[PBE] SnPbCs4Se6 (Cm), +3% biaxial strain in the (001) plane, other dimensions held: calculated band gap = 1.09 eV
[GW (G0W0@PBE)] 4H-SiC: calculated band gap = 3.13 eV [experimental value: band gap = 3.26 eV (4H, 300 K)]
[HSE06@PBE] Hg5CdTe6 (P1): calculated band gap = 1.04 eV
[revPBE] SbAsN2, sheet, +2.25% biaxial strain in its plane: calculated band gap = 1.71 eV
[AM05] Janus PtSSe (P3m1): calculated band gap = 0.00 eV
[WC] Ge2SSe, sheet, +2% biaxial strain in its plane: calculated band gap = 1.28 eV
[HSE06@PBE] trirutile-type Ta2MgO6, at 16 GPa: calculated band gap = 5.00 eV [experimental value: Ta2MgO6 (P42/mnm) at ambient pressure: band gap = 4.28 eV (absorption edge in optical transmission)]
[HSE06] NbMo2ReS8, sheet, +1% biaxial strain in its plane: calculated band gap = 1.51 eV
[HSE06] TaZrHfN3 (P-3m1): calculated band gap = 0.00 eV
[HSE06@PBE] α-Si3N4 (P31c), -3% biaxial strain in the (0001) plane: calculated band gap = 6.64 eV [experimental value: unstrained Si3N4 (P31c): optical gap = 5.6 eV (powder, diffuse reflectance edge)]
[PBEsol] Ga6SbAs5 (P3m1), +4.5% biaxial strain in the (11-20) plane: calculated band gap = 0.00 eV
[PBE] ZrTiO4 (Cmmm), on the lattice of GeTiO4: calculated band gap = 2.33 eV [experimental value: unstrained ZrTiO4 (alloy, Pbcn): band gap = 3.65 eV (diffuse reflectance at room temperature)]
[HSE06@PBE] T2-phase NbNaO3, +2% biaxial strain in the (110) plane, other dimensions held: calculated band gap = 3.39 eV [experimental value: unstrained NbNaO3 (perovskite, Pbcm): band gap = 3.3 eV]
[r2SCAN] coesite (SiO2) (C2/c), +0.75% biaxial strain in the (001) plane: calculated band gap = 6.45 eV [experimental value: unstrained SiO2 (amorphous, fused silica): band gap = 9.0 eV (298 K)]
[GLLB-SC] BiTiBaLiO6 (F-43m), at 12 GPa: calculated band gap = 2.89 eV
[SCAN] Ta2Cd2O7 (Fd-3m), -1.5% biaxial strain in the (001) plane: calculated band gap = 2.50 eV [experimental value: unstrained Ta2Cd2O7 (Fd-3m): band gap = 3.35 eV]
[PBEsol] ScInN2 (R-3m): calculated band gap = 1.81 eV
[GFN1-xTB (tight binding)] AlB7N8 (Imm2), at 3 GPa: calculated band gap = 0.42 eV
[PBEsol] Pd3IrTi4 (P4/mmm): calculated band gap = 0.00 eV
[WC] tetragonal TaYO4 (I4_1/a): calculated band gap = 4.35 eV [experimental value: TaYO4 (P2/c): optical gap = 5.1 eV (at an unstated temperature, from absorption and luminescence, on a powder)]
[r2SCAN] BiTeI, nanosheet: calculated band gap = 1.82 eV
[r2SCAN] spinel ZnGa2O4 (Fd-3m), +3.6% uniaxial strain along [111], other dimensions held: calculated band gap = 2.83 eV
[LAK] SrSbP (P4/nmm): calculated band gap = 0.00 eV
[PBE] MoSeS (P-6m2), +1.5% biaxial strain in the (0001) plane: calculated band gap = 0.39 eV [experimental value: MoSeS (P3m1): optical gap = 1.68 eV (film, 1 layer, photoluminescence)]